{"compound": "Mg4SnSiO8", "space_group": "P2/m", "method": "GGA-PBE", "hole mass (harmonic mean over directions) [m_e]": 2.262}
{"compound": "ordered AlP0.75Sb0.25", "space_group": "No. 8", "system": "+3.6% shear strain between [010] and [001]", "method": "r²SCAN", "mean electron mass [electron masses]": 0.33}
{"compound": "BaMgTi2O6", "space_group": "Pmm2", "method": "GGA-PBE", "lowest optical phonon at the zone centre (negative if imaginary) [cm⁻¹]": 116.4, "mean electronic relative permittivity": 4.287, "long-wavelength refractive index (mean over directions)": 2.071}
{"compound": "PbFCl-type YOCl", "method": "PET-OMat-S+D3(BJ) (machine-learned potential)", "volume [Å³ per atom]": 17, "observed": "volume = 16.75 Å³/atom (diffraction)"}
{"compound": "Ga2AlP2As", "space_group": "P3m1", "system": "at 2 GPa", "method": "GFN1-xTB (tight binding)", "volume [Å³ per atom]": 22}
{"compound": "Ba3AsPO8", "space_group": "No. 160", "system": "+3% uniaxial strain along [0001]", "method": "r²SCAN", "hole mass (harmonic mean over directions) [m_e]": 2.848, "energy relative to the unstrained cell [meV/atom]": 4.545, "uniaxial stress, positive in tension [GPa]": 3.282}
{"compound": "InGaScAlS6", "space_group": "No. 8", "method": "SevenNet-0 (machine-learned potential)", "volume [Å³ per atom]": 21}
{"compound": "Ge", "method": "r²SCAN", "remark": "doubtful: it includes the strain energy of another functional's geometry", "energy relative to the P43212 structure [meV/atom]": -167.9}
{"compound": "Ba3ZrTi2O9", "space_group": "No. 99", "method": "SevenNet-l3i5 (machine-learned potential)", "volume [Å³ per atom]": 14}
{"compound": "normal spinel MgAl2O4", "system": "-0.5% biaxial strain in the (001) plane", "method": "PET-OMat-S (machine-learned potential)", "volume [Å³ per atom]": 10, "observed": "unstrained MgAl2O4 (Fd-3m): volume = 9.87 Å³/atom (diffraction)"}
{"compound": "ordered SnZr0.5Ti0.5O3", "space_group": "No. 25", "method": "r²SCAN", "remark": "doubtful: it includes the strain energy of another functional's geometry", "energy of formation [eV per atom]": -2.6}
{"compound": "TiTaRe2", "space_group": "Pmmm", "system": "+2% biaxial strain in the (010) plane", "method": "GGA-PBEsol", "volume [Å³ per atom]": 16}
{"compound": "Ta3Co3Ge2Si", "space_group": "No. 174", "method": "PET-OMat-S (machine-learned potential)", "shear modulus (Hill average) [GPa]": 85.82, "Young's modulus (Hill average) [GPa]": 225.8, "elastic constant C11 [GPa]": 301.9, "elastic constant C12 [GPa]": 138.8, "elastic constant C13 [GPa]": 170.6, "elastic constant C33 [GPa]": 274.6}
{"compound": "HfGeN2", "space_group": "C2/m", "method": "MS2", "remark": "doubtful: it includes the strain energy of another functional's geometry", "energy of formation [eV per atom]": -0.8}
{"compound": "NaAg2PS4", "space_group": "No. 113", "method": "MACE-MPA-0+D3(BJ) (machine-learned potential)", "highest zone-centre vibration of the computed cell [cm⁻¹]": 518.2, "energy relative to the I-42m order [meV/atom]": 49.98}
{"compound": "CaInAs", "space_group": "P-62m", "system": "on the lattice of CaAgAs", "method": "GGA-PBE", "mean distance to the nearest neighbour [Å]": 2.801, "mean distance from the In site to its 12 nearest neighbours [Å]": 3.123}
{"compound": "polar orthorhombic ZrO2", "system": "+1.2% uniaxial strain along [100]", "method": "LDA", "energy relative to the unstrained cell [meV/atom]": 1.446, "uniaxial stress, positive in tension [GPa]": 3.720}
{"compound": "TiTaNbN3", "space_group": "No. 44", "system": "+0.5% uniaxial strain along [010]", "method": "GGA-PBE", "volume [Å³ per atom]": 10}
{"compound": "NaMgHCl2", "space_group": "P2/m", "method": "GGA-PBEsol", "volume [Å³ per atom]": 18}
{"compound": "TaTi2N3", "space_group": "No. 8", "method": "optB88-vdW", "density of states within about 0.2 eV of the Fermi level [states/eV per atom]": 0.705}
{"compound": "SrCo6Si6", "space_group": "No. 72", "method": "GGA-PBE", "volume [Å³ per atom]": 13}
{"compound": "NbW3S7Se", "space_group": "No. 6", "method": "GGA-PBEsol", "density of states within about 0.4 eV of the Fermi level [states/eV per atom]": 0.231}
{"compound": "WO2", "system": "atomically thin sheet", "method": "GGA-PBE", "electron affinity [eV]": 5.0}
{"compound": "SnSi3O8", "space_group": "Immm", "system": "-1.5% biaxial strain in the (010) plane", "method": "GGA-PBEsol", "remark": "without LO-TO splitting", "top optical phonon [cm⁻¹]": 960}
{"compound": "ordered Mo0.5W0.5S2", "system": "atomically thin sheet", "method": "HSE06", "electron affinity [eV]": 3.8}
{"compound": "4Hb-TaS2", "method": "PBE+D3(BJ)", "density of states within about 0.4 eV of the Fermi level [states/eV per atom]": 0.507}
{"compound": "Ta2WCN2", "space_group": "No. 38", "system": "-1.5% uniaxial strain along [010]", "method": "GGA-PBE", "lattice constant a [Å]": 2.908, "lattice constant b [Å]": 9.048, "lattice constant c [Å]": 5.222, "density [g/cm³]": 14.16, "mean distance to the nearest neighbour [Å]": 2.064, "shortest distance from Ta to its first shell of neighbours [Å]": 2.176}
{"compound": "KH2PO3Se", "space_group": "No. 8", "method": "GGA-PBEsol", "density [g/cm³]": 2.802, "mean distance to the nearest neighbour [Å]": 1.536, "lattice constant a [Å]": 6.525, "lattice constant b [Å]": 6.319, "lattice constant c [Å]": 6.058, "β of the conventional cell [°]": 109.2}
{"compound": "ordered Na0.25Li0.75H", "space_group": "No. 47", "system": "-1.5% biaxial strain in the (100) plane", "method": "mBJ", "remark": "doubtful", "hole mass (harmonic mean over directions) [m_e]": 1.134}
{"compound": "PrFe2Ge2", "space_group": "No. 139", "method": "MACE-MPA-0 (machine-learned potential)", "remark": "doubtful: it relaxed to a cell whose proportions differ from the given one's by over 8%", "volume [Å³ per atom]": 17, "observed": "volume = 17.34 Å³/atom (diffraction)"}
{"compound": "LiFe6SnGe3", "space_group": "No. 160", "system": "-0.8% biaxial strain in the (0001) plane", "method": "MS2", "net moment [μB per atom]": 0.8}
{"compound": "ordered Sn1.5Ge1.5N4", "space_group": "No. 146", "system": "+1.6% biaxial strain in the (0001) plane", "method": "GGA-PBE", "energy relative to the unstrained cell [meV/atom]": 5.157, "mean in-plane stress, positive in tension [GPa]": 3.999}